First-principles data

At the r2SCAN level, Co$_3$RhO$_6$ (cobalt rhodium oxide) (space group #146) shows a shear modulus of 150 GPa and a Young's modulus of 381 GPa. At the HSE06 level, Sr3Ta2O8 (space group C2/c) shows a theoretical band gap of 5.7 eV. According to r2SCAN+rVV10, the K-Mg-Bi compound KMg$_2$Bi$_2$ (space group #139) has an energy of formation of -0.4 eV/atom. At the r2SCAN level, Co$_5$Be$_3$GeSi (space group #160) (remark: the magnetic order is undecided) shows a largest atomic moment of 0.47 μB, a magnetisation of 0.00 T, a size of the spin polarisation at Fermi level of 0.00 % and a lead of parallel spins over the best other order of -2 meV per magnetic atom. According to r2SCAN, Mg2Zr2WO6(BO3)2 (space group C2) has a shear modulus of 86 GPa and a Young's modulus of 220 GPa. According to r2SCAN+rVV10, K$_3$V$_5$O$_{14}$ (potassium vanadium oxide) (space group #2) has a density of 2.90 g/cm³, an energy above competing phases of 44 meV/atom and a cohesive energy of 5.59 eV/atom. At the evGW0 from r2SCAN level, BeGeN2 (space group Pna21) shows a least direct gap by evGW0 of 5.72 eV. Experimentally, BeGeN2 (Pmc21) has a band gap of 4.9 eV (powder, diffuse reflectance). At the r2SCAN level, ZnAl (space group I41md) shows a volume of 16 Å³/atom. At the r2SCAN+rVV10 level, Sc3AsSeS (space group P3m1) shows a density of 4.59 g/cm³, an energy above competing phases of 29 meV/atom, a cohesive energy of 5.47 eV/atom and a states at Fermi level of 0.44 per eV per atom. At the r2SCAN level, Hf$_2$BTe MAX phase shows an energy of formation of -0.9 eV/atom. At the r2SCAN level, Cu$_3$Ag$_3$PbSn$_3$Si$_6$P$_{12}$ (space group #160) shows a volume of 19 Å³/atom. At the r2SCAN level, LiTiO2 (space group Fd-3m) shows an energy of formation of -2.8 eV/atom. According to r2SCAN+rVV10, Ba$_2$RuC$_{18}$H$_{18}$Cl$_6$ (space group #147) has a shear modulus of 33 GPa and a Young's modulus of 80 GPa. According to r2SCAN, LaAuGe (lanthanum gold germanide) (space group #186) has a net moment of 0.0 μB/atom. According to Boltzmann transport with scattering in proportion to the density of states (r2SCAN's bands fitted to HSE06's, with spin-orbit coupling), NiHf$_2$S$_4$ (nickel hafnium sulfide) (space group #227) has a Seebeck coefficient without doping at 300 K, with scattering in proportion to the density of states of 12 μV/K, a Seebeck coefficient with 10²⁰ electrons per cm³ at 300 K, with scattering in proportion to the density of states of -87 μV/K and a Seebeck coefficient with 10²⁰ holes per cm³ at 300 K, with scattering in proportion to the density of states of 95 μV/K. At the r2SCAN with the coupling to phonons level, Ir9Si5 (space group P-3m1) shows a Sommerfeld coefficient γ in r2SCAN of 35.84 mJ/(mol K²). At the optB86b-vdW level, anatase TiO$_2$ shows a density of 3.86 g/cm³. Measurements on TiO2 (I41/amd) find a density of 3.9 g/cm³ (anatase, theoretical density). At the r2SCAN+rVV10 level, rock salt PbPo shows a density of 9.54 g/cm³, an energy above competing phases of -143 meV/atom and a cohesive energy of 3.11 eV/atom. In the lab, PbPo (Fm-3m) shows a density of 9.6 g/cm³ (halite). According to r2SCAN+U, Lu$_2$Cu$_6$ScIn$_3$O$_{12}$ (space group #148) has an energy of formation of -2.0 eV/atom. According to AMSET without the carriers' screening of phonons (r2SCAN's bands fitted to HSE06's, with spin-orbit coupling), Mg2As2Te2Se3 (space group P-3m1) (temperature: 600, bands: hse06, carriers: electrons, doping: 19) has a mobility of electrons at 600 K by AMSET of 49 cm²/(V s), a mobility of electrons at 600 K by AMSET along the second-best axis of 66 cm²/(V s), a share of polar phonons in the pure crystal's scattering of electrons at 600 K of 96 %, a rate at which polar phonons scatter electrons in the pure crystal at 600 K of 111.7 per ps, a mobility with 10¹⁹ electrons per cm³ at 600 K by AMSET of 43 cm²/(V s) and a conductivity with 10¹⁹ electrons per cm³ at 600 K by AMSET of 68 S/cm. At the r2SCAN level, Mo8O15N (space group P-1) shows a bulk modulus of 275 GPa. At the HSE06 level, MgCdZnAsP (space group P3m1) shows a highest vibration at Γ, without the longitudinal shift, in HSE06 of 297 cm⁻¹, a strength of the strongest infrared line in HSE06 of 1143 km/mol per formula unit, a strength per volume of all the infrared lines in HSE06 of 21.49 km/mol per Å³, a share of the strongest infrared line in the strength of all, in HSE06 of 51 % and a frequency of the strongest infrared line in HSE06 of 230 cm⁻¹. At the Boltzmann equation in r2SCAN level, AcAlO$_3$ (actinium aluminum oxide) (space group #221) (temperature: 300) shows a mean lattice thermal conductivity in r2SCAN at 300 K of 15.8 W/(m K), a lattice thermal conductivity in its worst direction at 300 K by the Boltzmann equation in r2SCAN of 15.78 W/(m K), a ratio of the best direction's lattice thermal conductivity to the worst's at 300 K by the Boltzmann equation in r2SCAN of 1.00, a mean width of the phonons, as a share of their frequency, at 300 K by the Boltzmann equation in r2SCAN of 1.50 % and a share of the lattice thermal conductivity that is tunnelling between modes at 300 K by the Boltzmann equation in r2SCAN of 3.00 %. According to r2SCAN, VS$_2$ (vanadium sulfide) (space group #87) has a density of 3.17 g/cm³, a cohesive energy of 4.50 eV/atom and a states at Fermi level of 0.409 per eV per atom.